In experiments on HfO2 (Pbca), the bulk modulus is 220 GPa (at room temperature, by x-ray diffraction under pressure). In experiments on HfO2 (P21/c), the shear modulus is 109.2 GPa (powder, sonic resonance at room temperature) and the Young's modulus is 283.6 GPa (powder, sonic resonance at room temperature). In experiments on HfO2 (phase not stated), the Poisson's ratio is 0.2 and the density is 10.108 g/cm³ (X-ray diffraction). Calculations on orthorhombic hafnium oxide (HfO$_2$) (Pbca, #61) with r2SCAN meta-GGA yield a shear modulus of 107 GPa, a Young's modulus of 277 GPa, a Poisson ratio of 0.29, a density of 10.1 g/cm³, a hydrostatic bulk modulus of 220 GPa and a universal anisotropy index of 0.37.
Calculations on BaHf2O5 (C2/m) with r2SCAN meta-GGA yield an elastic constant (C11) of 200 GPa, an elastic constant (C12) of 96.0 GPa, an elastic constant (C13) of 88.1 GPa, an elastic constant (C22) of 308 GPa, an elastic constant (C23) of 93.5 GPa and an elastic constant (C33) of 162 GPa.
With r2SCAN meta-GGA, we obtain for Na2Ag3Cd (R-3m) a plasma frequency of 4.51 eV, a rms Fermi velocity of 7.87 ×10⁵ m/s, a resistivity times mean free path of 20.3 ×10⁻¹⁶ Ω m², a lowest plasma frequency of 4.43 eV, a highest plasma frequency of 4.55 eV and a resistivity times mean free path along best axis of 19.9 ×10⁻¹⁶ Ω m².
With r2SCAN meta-GGA, we obtain for cubic Ti$_6$AuBi (Pm$\bar{3}$, #200) a states at the Fermi level per eV per atom of its element (Ti 3d) of 0.82, a states at the Fermi level per eV per atom of its element (Au 5d) of 0.068, a states at the Fermi level per eV per atom of its element (Bi 6s) of 0.015 and a states at the Fermi level per eV per atom of its element (Bi 6p) of 0.11.
Calculations on Ruddlesden-Popper Rb$_3$Cd$_2$Cl$_7$ with r2SCAN+rVV10 yield a mean Bader basin volume (Rb) of 29.0 Å³, a mean Bader basin volume (Cd) of 15.1 Å³ and a mean Bader basin volume (Cl) of 32.4 Å³.
Calculations on LiY2Os (Fm-3m) with r2SCAN meta-GGA yield an absorption of a small sphere in water (400 to 700 nm) of 20 μm²/μm³ and an absorption of a small sphere in water (700 to 1350 nm) of 7.5 μm²/μm³.
With r2SCAN+rVV10, we obtain for C4H5ON2Br (P-1) an electrons per atom (filled shells, C 2p) of 2.5, a band centre from the valence band top (filled shells, C 2p) of -5.36 eV, an electrons per atom (filled shells, H 1s) of 0.6, a band centre from the valence band top (filled shells, H 1s) of -6.07 eV, an electrons per atom (filled shells, O 2p) of 4.0 and a band centre from the valence band top (filled shells, O 2p) of -5.66 eV.
With HSE06 hybrid DFT, we obtain for monoclinic EuGe$_2$VO$_7$ (C2, #5) a calculated least direct gap of 1.00 eV.
Calculations on monoclinic Y$_4$PTeSe$_2$ (P2/m, #10) with r2SCAN+rVV10 yield an interband ε2 (0.5 eV) of 58, an interband ε2 (0.75 eV) of 13, an interband ε2 (1 eV) of 5.7, an interband ε2 (1.25 eV) of 7.1, an interband ε2 (1.5 eV) of 15 and an interband ε2 (2 eV) of 4.1.
Calculations on tetragonal strontium dichromate (SrCr$_2$O$_7$) (P4$_2$/nmc, #137) with r2SCAN meta-GGA yield an electron mass (in the ab plane) of 11 m_e and an electron mass (along c) of 11 m_e.
With r2SCAN meta-GGA, we obtain for cubic MgNbFe$_4$ (F$\bar{4}$3m, #216) a volume of 14 Å³/atom.
With r2SCAN meta-GGA, we obtain for hexagonal ScFe$_6$Sn$_6$ (P6/mmm, #191) an interband ε2 (0.5 eV) of 46, an interband ε2 (0.75 eV) of 49, an interband ε2 (1 eV) of 35, an interband ε2 (1.25 eV) of 31, an interband ε2 (1.5 eV) of 26 and an interband ε2 (2 eV) of 23.
Calculations on tetragonal LaNiRhGaSb (P4/nmm, #129) with r2SCAN meta-GGA yield a states at the Fermi level per eV per atom of its element (La 5d) of 0.74, a states at the Fermi level per eV per atom of its element (La 4f) of 0.072, a states at the Fermi level per eV per atom of its element (Ni 3d) of 0.46, a states at the Fermi level per eV per atom of its element (Rh 4d) of 0.78, a states at the Fermi level per eV per atom of its element (Ga 4s) of 0.024 and a states at the Fermi level per eV per atom of its element (Ga 4p) of 0.41.
With r2SCAN meta-GGA, we obtain for hexagonal SrIn$_6$Sn$_4$ (P$\bar{6}$m2, #187) a states at the Fermi level per eV per atom of its element (Sr 4d) of 0.35, a states at the Fermi level per eV per atom of its element (In 5s) of 0.13, a states at the Fermi level per eV per atom of its element (In 5p) of 0.31, a states at the Fermi level per eV per atom of its element (Sn 5s) of 0.082 and a states at the Fermi level per eV per atom of its element (Sn 5p) of 0.48.
With r2SCAN+U, we obtain for tetragonal Rb$_4$AgPu$_3$O$_{12}$ (I4/m, #87) an energy of formation of -2.3 eV/atom.
Calculations on orthorhombic Y$_3$RhGe$_2$ (Pnma, #62) with r2SCAN meta-GGA yield an energy of formation of -1.0 eV/atom.
With r2SCAN+rVV10, we obtain for C6H5CuN4O2S (P21/c) an elastic constant (C11) of 62.7 GPa, an elastic constant (C12) of 13.0 GPa, an elastic constant (C13) of 22.9 GPa, an elastic constant (C22) of 36.0 GPa, an elastic constant (C23) of 12.8 GPa and an elastic constant (C33) of 17.8 GPa.
With r2SCAN+U+rVV10, we obtain for triclinic TlMoHCl$_6$ (P1, #1) a mean electron mass of 2.40 m_e.
Calculations on monoclinic BiRh$_3$Te$_5$ (P2/m, #10) with r2SCAN meta-GGA yield a field gradient Vzz (Bi) of 62.6 ×10²¹ V/m², a field gradient's asymmetry (Bi) of 0.28, a quadrupole coupling size (Bi) of 639 MHz and a highest NQR line (Bi) of 106 MHz.
Calculations on cubic Sc$_{12}$Fe$_6$Ga (Im$\bar{3}$, #204) with r2SCAN meta-GGA yield a net moment of 0.4 μB/atom.
With r2SCAN+rVV10, we obtain for rhombohedral Ca$_2$AsI (R$\bar{3}$m, #166) an electron density of states mass of 1.1 m_e, an effective density of conduction states at 300 K of 2.9e+19 per cm³, a distance to the next conduction band of 1.31 eV, a hole mass of 1.7 m_e, a hole density of states mass of 2.4 m_e and an effective density of valence states at 300 K of 9.6e+19 per cm³.
With r2SCAN meta-GGA, we obtain for orthorhombic RhPdB (Fdd2, #43) a field gradient Vzz (B) of 0.56 ×10²¹ V/m², a field gradient's asymmetry (B) of 0.96, a quadrupole coupling size (B) of 0.553 MHz and a highest NQR line (B) of 0.316 MHz.
With r2SCAN meta-GGA, we obtain for triclinic Ag$_6$Mo$_{10}$O$_{33}$ (P$\bar{1}$, #2) a mean Bader basin volume (Ag) of 18.6 Å³, a mean Bader basin volume (Mo) of 9.2 Å³ and a mean Bader basin volume (O) of 13.6 Å³.
With r2SCAN meta-GGA, we obtain for rhombohedral EuIr$_3$Ge$_7$ (R$\bar{3}$c, #167) a sizes of spin moments (with spin-orbit coupling, Eu) of 6.62 μB.